Computed values

| compound | symmetry | system | theory | result | observed |
|---|---|---|---|---|---|
| TaSi4C5 | P3m1 | - | r2SCAN+SOC | formation energy per atom -0.18 eV/atom | - |
| In2AsPSe8 | P1 | - | HSE06+D3(BJ) | calculated band-gap energy 1.15 eV | - |
| Te | P3121 | -0.5% uniaxial strain along [0001] | r2SCAN | E(ε) − E(0) 0.104 meV per atom; applied uniaxial stress (σ > 0 for tension) -0.191 GPa | - |
| 3R-molybdenum(IV) selenide | - | uniaxial strain ∥ [11-20]: -1% | LDA | calculated band-gap energy 0.90 eV | MoSe2 (3-layer polytype, R3m): optical gap 1.4 eV (nanostructure, 2 layers, 4 K, photoluminescence) |
| Na2TlPSe4 | I-42m | - | TPSS | calculated minimum direct band gap 2.053 eV | - |
| hafnium(IV) sulfide | R-3m | uniaxial strain ∥ [0001]: -0.5% | SevenNet-l3i5+D3(BJ) (machine-learned potential) | cell volume per atom 22.0 Å3/atom | - |
| Br4I3Cl | Imm2 | - | LDA | bulk modulus B_0 17 GPa | - |
| NbWCN | I41md | - | PBEsol | formation energy per atom -0.42 eV/atom | - |
| ZnN2F2 | C2/m | at a pressure of 2 GPa | rVV10 | volume change -7.189 % | - |
| BaCaMgTe3 | Cmcm | - | PET-MAD-S 1.6 (machine-learned potential) | formation energy per atom -1.70 eV/atom | - |
| BaAlGaTe4 | P-42m | - | PET-OMAD-S (machine-learned potential) | cell volume per atom 33.8 Å3/atom | - |
| m-hafnium(IV) oxide | - | uniaxial strain ∥ [001]: +3% | r2SCAN | distance from O to its farthest first-shell neighbor 2.285 Å; average transverse strain -0.713 % | - |